With r2SCAN+rVV10, we obtain for Be3MgTe4 [I-42m] a formation energy of -0.55 eV per atom. With r2SCAN, we obtain for Ti2InN [P63/mmc] a formation energy of -1.22 eV per atom. Calculations on Pb2ZnNiO6 [R3] with r2SCAN+U yield a mass of O2 liberated in step 1 per unit mass of starting material of 1.7 %. With r2SCAN, against HSE06's band edges, we obtain for a H interstitial in Be4GeSi2BC3N [R3m] a defect formation energy of interstitial hydrogen in the +1 charge state for EF at the top of the valence band of 2.83 eV. With BEEF-vdW, on RPBE's structures, we obtain for the (01-18) surface plane of TiZr3C2N2 [R-3m] (slab: large) a BEEF-vdW hydrogen adsorption energy E_ads of -0.04 eV, a BEEF-vdW nitrogen adsorption energy E_ads of -0.45 eV and a ΔE_H* − ΔE_N* from BEEF-vdW of 0.40 eV. With a Pourbaix diagram (r2SCAN+rVV10, with tabulated energies of ions and oxides), we obtain for Ta2Sc7RbB16O2 [R-3m] (pH: 7) a Pourbaix decomposition energy at pH 7 and 1.23 V of 5.89 eV per atom, a dissolved plus gaseous atom fraction on an O- and H-free basis (pH = 7, E = 1.23 V) of 65 % and a Pilling–Bedworth ratio for the O-containing solids formed at pH 7 and 1.23 V of 1.0. Calculations on TiSe3 [P21/m] with r2SCAN yield a mean atomic volume of 22.6 A^3/atom. With r2SCAN, we obtain for W3HfCs2O12 [P4332] a mean atomic volume of 15.7 A^3/atom. With r2SCAN+rVV10, we obtain for KNa7Pt8As8S16 [P1] a mean atomic volume of 21.8 A^3/atom. With r2SCAN, we obtain for Ag7S4 [P21] a ρ of 6.57 g/cm3, a ΔE vs. competing phases of 48 meV/atom, a cohesive energy Ec of 2.97 eV per atom and a DOS at the Fermi level of 0.42 per eV per atom. Calculations on the neutral Ir vacancy in GaIr2 [Pnma] (Ir-rich) with r2SCAN yield a defect formation enthalpy ΔHf of 0.61 eV. Calculations on Zn3HfSr [R-3m] with r2SCAN+rVV10 yield a calculated band gap of 0.00 eV. With r2SCAN, we obtain for Bi3Au5ReSb9 [P-3] a ρ of 10.46 g/cm3, a ΔE vs. competing phases of 58 meV/atom, a cohesive energy Ec of 3.01 eV per atom and a DOS at the Fermi level of 0.41 per eV per atom. Calculations on HfZnN2 [P3m1] with HSE06 yield a net spin moment of 0.00 μB/atom. With r2SCAN+rVV10, we obtain for Ba3Si [Cmcm] a mean atomic volume of 45.4 A^3/atom. With r2SCAN+rVV10, we obtain for HfLa2 [I4/mmm] a calculated band gap of 0.00 eV. Calculations on Zr3NaN4 [R-3m] with r2SCAN yield a net spin moment of 0.00 μB/atom. With HSE06, we obtain for HfMgLaSrO5F [P21] a formation energy of -3.41 eV per atom. With PBEsol ΔSCF, scaled to measurement, we obtain for Lu2Ca2LiNaSi2O8F4 [P21] an estimated position of the lowest-energy 4f–5d absorption of trivalent cerium of 3.78 eV. With r2SCAN+U, we obtain for Ti2MnO6 [P42/mnm] a formation energy of -2.80 eV per atom. Calculations on Pd9Ti2Sb [P4/mmm] with r2SCAN yield a net spin moment of 0.00 μB/atom. With r2SCAN+rVV10, we obtain for Au2NiF12 [R-3] (remark: the magnetic order is undecided) a largest site-resolved magnetic moment of 1.68 μB, a magnetisation μ0M of 0.13 T and an energetic preference for ferromagnetism over the lowest-lying alternative ordering of 0.0 meV per magnetic atom. With r2SCAN+rVV10, we obtain for the (001) surface of CdIn4As4Te [C2/m] a vacuum work function of 6.20 eV. Calculations on Zn2NbTiZr8Sb4 [P42/mcm] with r2SCAN+rVV10 yield a ρ of 7.56 g/cm3, a ΔE vs. competing phases of 6 meV/atom, a cohesive energy Ec of 5.30 eV per atom and a DOS at the Fermi level of 0.59 per eV per atom.